First-principles data

HSE06 gives A-type yttria (space group P-3m1) a theoretical smallest direct gap of 6.03 eV. In experiments on Y2O3 (Ia-3), the band gap is 5.6 eV (approximate value).

r2SCAN gives CaPd2Si2 (space group I4/mmm) a volume per atom of 17 A^3/atom.

r2SCAN predicts that the (211) Cr3Si-type Nb3Pt surface has a vacuum work function of 4.0 eV.

a photovoltaic cell's simulation (drift-diffusion, with HSE06's gap and AMSET on r2SCAN's bands) gives Sr2ZnS3 (space group Pnma) a power conversion efficiency under 520 nm laser illumination of 0.00 %.

r2SCAN predicts that perovskite CaTcO3 has a volume per atom of 12 A^3/atom. In the lab, it shows a volume of 11.53 Å³/atom (4 K, diffraction).

r2SCAN predicts that Cu3Ru4O12 (space group Im-3) has a modulus of rigidity of 109 GPa and a Young's modulus of elasticity of 284 GPa.

HSE06 predicts that Zn2Si2AsP3 (space group C2) has a theoretical smallest direct gap of 1.88 eV and a theoretical E_g (with SOC) of 1.86 eV.

r2SCAN predicts that GdCoGa5 (space group P4/mmm) has a volume per atom of 17 A^3/atom.

r2SCAN gives the (211) surface of B2 ScIr (space group Pm-3m) a γ_surf of 2.3 J m-2.

r2SCAN gives Sr7Hf(BO3)6 (space group R-3) a net magnetic moment μ of 0.0 μB/atom.

r2SCAN+rVV10 gives InAsS (space group Pnma) a modulus of rigidity of 13 GPa and a Young's modulus of elasticity of 34 GPa.

r2SCAN predicts that Ca2AsF (space group Pmmn) has a bulk modulus of 56 GPa.